DFT results

DFT (PBEsol) run on Zn4Si3GeN8 in P1 finished: isotropic shear modulus μ (Hill approximation) = 113.0 GPa, modulus of elasticity (Hill average) = 285.5 GPa, highest phonon frequency at q = 0 for the cell used in the calculation = 895.6 cm-1, energy of mixing ΔE_mix (reference states: ZnSiN2 and ZnGeN2, both in space group Pna21) = 3.913 meV per atom, Poisson's ratio (Voigt–Reuss–Hill average) = 0.264, isotropic aggregate V_P = 8.194 km/s
HSE06 hybrid DFT run on CdZn3SeTe3 in Pmm2, with the lattice vectors of MgZn3SeTe3 finished: computed energy gap = 1.96 eV
HSE06 hybrid DFT run on perovskite GdScO3, uniaxially strained by -1% along [001] finished: volume = 12.4 Å³ per atom; vs measured: unstrained GdScO3 (Pnma): volume 12.47 Å³/atom (diffraction)
MACE-MPA-0 (machine-learned potential) run on Nb2Pd in I4/mcm, biaxially strained by -1.6% in the (001) plane (remark: without LO-TO splitting) finished: top zone-centre optical mode = 252 cm-1
PET-OMat-S (machine-learned potential) run on MgAg2SiSe4 in I-42m finished: second-order elastic constant C44 = 19.13 GPa, highest phonon frequency at q = 0 for the cell used in the calculation = 392.6 cm-1, Poisson's ratio (Voigt–Reuss–Hill average) = 0.360, isotropic aggregate V_P = 3.790 km/s, transverse acoustic velocity v_T in polycrystalline form = 1.775 km/s, Debye temperature from elastic constants = 201.2 K
r2SCAN meta-GGA run on InB3N4 in Cm, biaxially strained by +1% in the (001) plane finished: volume = 8.8 Å³ per atom
PET-OMat-S (machine-learned potential) run on MnAl5 in P-62m finished: heat of formation = -0.14 eV atom⁻¹
PBEsol+D3(BJ) run on vacancy-ordered double perovskite Cs2TeBr6 in Fm-3m finished: volume = 31.7 Å³ per atom; vs measured: volume 35.71 Å³/atom (diffraction)
DFT (PBEsol) run on Ag2ZrTeO6 in R3 finished: heat of formation = -1.41 eV atom⁻¹
HISS run on Y2Ag2Se3S in Cm, pressure: 6 GPa finished: computed minimum direct energy gap = 2.750 eV
MN15 run on Ag2Al2Se3Te in C2, biaxially strained by -3% in the (001) plane finished: computed minimum direct energy gap = 3.605 eV
WC run on ZrTiMo2N2 in Pm (remark: doubtful: it includes the strain energy of another functional's geometry) finished: heat of formation = -1.10 eV atom⁻¹
PET-OMat-S (machine-learned potential) run on PdSnIn2 in Cmmm (remark: without LO-TO splitting) finished: top zone-centre optical mode = 191 cm-1
DFT (PBEsol) run on BaAl2SiSn in P3m1 finished: volume = 26.3 Å³ per atom
DFT (PBEsol) run on Li3YAs2 in P-3m1 finished: isotropic shear modulus μ (Hill approximation) = 49.00 GPa, modulus of elasticity (Hill average) = 114.8 GPa, second-order elastic constant C11 = 132.5 GPa, second-order elastic constant C12 = 23.84 GPa, second-order elastic constant C13 = 23.05 GPa, second-order elastic constant C33 = 120.6 GPa
evGW@r²SCAN run on SrVNO2 in Ima2, with the lattice vectors of SrNbNO2 finished: computed minimum direct energy gap = 3.860 eV
DFT-LDA run on CaZnGa in P6_3/mmc finished: density of electronic states g(E) within roughly 0.2 eV on either side of the Fermi level = 0.373 states/eV per atom
TASK run on Cd2SO in P-4m2 finished: computed energy gap = 1.22 eV
SevenNet-l3i5 (machine-learned potential) run on InAl4N2P3 in R3m finished: K_0 = 88 GPa
MACE-MPA-0 (machine-learned potential) run on DyPtSi3 in I4mm finished: K_0 = 133 GPa
AM05+U run on Na2ZnSnSe3S in Cm (remark: doubtful) finished: directionally averaged hole effective mass (harmonic mean) = 1.065 m_0
DFT (PBEsol) run on TiSi3C4 in Amm2, biaxially strained by -2% in the (001) plane finished: ΔE vs. the undeformed cell = 9.552 meV per atom, average of the two in-plane principal stresses (tension taken as positive) = -7.068 GPa
DFT-LDA run on ordered HgSe0.75Te0.25 in Amm2 finished: K_0 = 54 GPa
MN12-SX run on Bi2S3 in R-3m finished: computed energy gap = 1.60 eV; vs measured: Bi2S3 (orthorhombic, Pnma): band gap 1.3 eV
r²SCAN+D3(BJ) run on PtS2Cl6 in P-1, pressure: 4 GPa finished: longest Pt–neighbour distance in the first coordination sphere = 2.296 Å, change in cell volume = -14.64 %
PBEsol+SOC run on NdNi4Cd in F-43m finished: net magnetization = 0.38 μB per atom
optB88-vdW run on NiZrO3 in R-3 (remark: doubtful: it includes the strain energy of another functional's geometry) finished: heat of formation = -2.49 eV atom⁻¹
HSE06 hybrid DFT run on Cd2SnO4 in C2/m finished: computed energy gap = 1.96 eV
N12 run on Sc3Se2O2 in C2/m finished: heat of formation = -2.24 eV atom⁻¹
DFT (PBEsol) run on Mg2V2O7 in C2/m finished: volume = 12.0 Å³ per atom; vs measured: Mg2V2O7 (P-1): volume 12.13 Å³/atom (diffraction)
r2SCAN meta-GGA run on V6WSi in Pm-3 finished: heat of formation = -0.23 eV atom⁻¹
BLYP run on Mg5VO6 in C2/m finished: highest spin moment of any atom = 2.576 μB